Calculated properties

[DFT-r2SCAN] scandium tantalate (space group Cmmm, #65): directionally averaged hole effective mass (harmonic mean) = 2.147 mₑ
[SevenNet-0 (machine-learned potential)] Ge1 La2 O7 Si1 (space group Cm, #8): formation energy = -2.9 eV per atom
[DFT-PBE] Mo2 W5 (space group I4/mmm, #139): DOS within ~0.2 eV of EF = 0.516 states/eV per atom
[SevenNet-0 (machine-learned potential)] HfN (space group P63/mmc): formation energy = -1.5 eV per atom; vs measured: HfN (B1, Fm-3m): formation enthalpy = -88.2 kcal/mol, or -1.91 eV/atom (298 K)
[PW91] Na3CuI4 (space group P-43m): lowest optical-branch frequency at the BZ center (negative for an imaginary mode) = 20.35 1/cm
[DFT-PBEsol] Ga1 N6 Sc5 (space group P-6m2, #187), under uniaxial strain of -1.5% in the [0001] direction: electron effective mass = 0.50 mₑ
[DFT (LDA)] anhydrite (calcium sulfate) (space group Cmcm, #63), biaxially strained by -3% in the (010) plane: strain energy per atom = 12.69 meV/atom, average in-plane normal stress (+ tensile, − compressive) = -5.961 GPa
[DFT-PBE] Hf1 O4 V1 (space group R-3m, #166): DOS within ~0.2 eV of EF = 0.465 states/eV per atom, spin polarization near the Fermi level = 100 %, highest spin magnetic moment among all atomic sites = 1.242 μ_B
[DFT-r2SCAN] C1 Ge1 Pb2 (space group R3m, #160): cell volume per atom = 22 A^3/atom
[DFT-PBEsol] LiNbS3 (space group R-3c), at 16 GPa: cell volume per atom = 16 A^3/atom
[DFT (LDA)] As1 Ga1 Ni1 (space group F-43m, #216): c44 = 41.52 GPa, isotropic Poisson ratio (VRH) = 0.374, polycrystalline P-wave velocity = 4.873 km s⁻¹, transverse sound velocity vt of the polycrystalline aggregate = 2.186 km s⁻¹, Debye temperature from elastic constants = 299.6 K
[HSE06@PBE] FeSi-type RuSi (space group P213): calculated Eg = 0.5 eV; vs measured: band gap = 0.31 eV (activated resistivity)
[DFT-PBEsol] PtPdSi (space group P-62m): DOS within ~0.2 eV of EF = 0.189 states/eV per atom
[r²SCAN+rVV10] Bi1 Ge1 Sb3 Te7 (space group P3m1, #156), (0001) biaxial strain, ε∥ = +1.5%, ε⊥ = 0: calculated Eg = 0.5 eV
[DFT-r2SCAN] cerium monosulfide (space group Fm-3m, #225), lattice fixed to that of LaS: calculated Eg = 0.0 eV; vs measured: unstrained CeS (cubic, Fm-3m): band gap = 0 eV (metallic, no gap)
[PET-OMAD-S (machine-learned potential)] Hf2 N6 Nb3 Ti1 (space group P3m1, #156): G_Hill = 149.9 GPa, VRH Young's modulus = 381.3 GPa, c11 = 461.4 GPa, c12 = 154.8 GPa, c13 = 214.4 GPa, c33 = 415.6 GPa
[DFT-PBEsol] LiCo2S2O2 (space group Cm): minimum first-shell distance around S = 2.170 Å, longest S bond length in the first coordination shell = 2.399 Å
[PBE+D3(BJ)] MgSn3Cd2O6 (space group P4mm), at 3 GPa: change in cell volume = -7.350 %
[SevenNet-l3i5 (machine-learned potential)] Al2 P7 Sc5 (space group C2/m, #12): bulk modulus B0 = 99 GPa
[MACE-MPA-0 (machine-learned potential)] Ti8Si5Ge3 (space group Pm): bulk modulus B0 = 137 GPa
[PBE+D3(BJ)] S1 Te1 W1 (space group P-6m2, #187), under uniaxial strain of +1.2% in the [11-20] direction: cell volume per atom = 21 A^3/atom
[DFT-PBEsol] As6 Ga3 In4 P1 (space group R3m, #160): cell volume per atom = 26 A^3/atom
[WC] inverse perovskite Ti3AlN: cell volume per atom = 14 A^3/atom
[DFT-PBE] Hf1 N4 V1 Zr2 (space group Pmm2, #25), ferromagnetic (001) planes stacked antiferromagnetically: density = 8.549 g cm⁻³, mean nearest-neighbor separation = 2.210 Å